Formula	Space group	System	measured	Functional	Remark	Computed energy band gap [eV]
tetragonal Ti$_{2}$Ni$_{2}$Al	P4/mbm	(100) face, 10.1-Å-thick slab	-	MS-B86bl	-	0.00
VSn	P6/mmm	(10-11) surface, 7.6 Å film	-	HISS	-	0.00
monoclinic ordered Hg$_{0.5}$Zn$_{0.5}$Se	Cm	(010) face, 6.2-Å-thick slab	-	HSE06	-	2.00
orthorhombic La$_{6}$ZnGa$_{5}$	Immm	(001) face, 7.9-Å-thick slab	-	HSE06	-	0.00
orthorhombic LaCo$_{2}$Ga$_{5}$	Immm	(010) face, 10.2-Å-thick slab	-	LDA	-	0.00
tetragonal GdPtSi	I4$_{1}$md	(110) face, 5.8-Å-thick slab	-	HSE06	-	0.00
monoclinic CdGePAs	Cc	(010) face, 16.5-Å-thick slab	-	GLLB-SC	-	1.48
orthorhombic Hf$_{2}$TaNbGe$_{2}$	Immm	(001) face, 22.0-Å-thick slab	-	vdW-DF-cx	-	0.00
monoclinic CuCd$_{2}$GaS$_{4}$	Cm	(010) face, 5.8-Å-thick slab	-	HSE03	-	1.66
orthorhombic YRuSi	Pnma	(010) face, 4.3-Å-thick slab	-	BEEF-vdW	-	0.00
hexagonal Sc$_{6}$IrSb$_{2}$	P$\bar{6}$2m	(10$\bar{1}$0) face, 13.2-Å-thick slab	-	r2SCAN+SOC	-	0.00
hexagonal TaReSi	P$\bar{6}$2m	(10$\bar{1}$0) face, 17.8-Å-thick slab	bulk TaReSi (Ima2): band gap = 0 eV (a metal, no gap)	PBEsol	-	0.00
hexagonal Zr$_{3}$Ir$_{2}$RhGa$_{3}$	P$\bar{6}$2m	-	-	HSE06	-	0.00
orthorhombic Sr$_{2}$CuO$_{3}$	Immm	-	band gap = 1.5 eV (single-chain cuprate)	HSE06	doubtful: a missing or small moment may come from starting with too little spin, or none	1.95
orthorhombic FeGaGe	Fddd	(010) face, 4.3-Å-thick slab	-	r2SCAN	-	0.00
KTaO3	R-3	(11-20) surface, 8.1 Å film	KTaO3 (Pm-3m): band gap = 3.5 eV (n-type)	TM	-	4.24
Mg4Sc6HfZr	I4/mmm	-	-	LDA	-	0.00
tetragonal CaGa$_{4}$	I4/mmm	-	-	BEEF-vdW	-	0.00
Sr2ScNbO6	P21/c	(010) surface, 8.5 Å film	-	HSE03	-	4.18
orthorhombic CdAs$_{2}$	Pna2$_{1}$	(010) face, 8.5-Å-thick slab	bulk CdAs2 (I4122): band gap = 1.0 eV (approximate value, crystalline)	mBEEF	-	0.00
monoclinic Sr$_{2}$AgAl	P2$_{1}$/m	(010) face, 11.6-Å-thick slab	-	vdW-DF3-opt2	-	0.00
tetragonal PdNiSn$_{4}$	P4/mmm	(101) face, 11.0-Å-thick slab	-	r2SCAN	-	0.00
tetragonal CoPtNi$_{2}$	I$\bar{4}$m2	(100) face, 3.6-Å-thick slab	-	HSE06	-	0.00
SrNi2ZnF8	Cmmm	-	-	HSEsol	-	5.63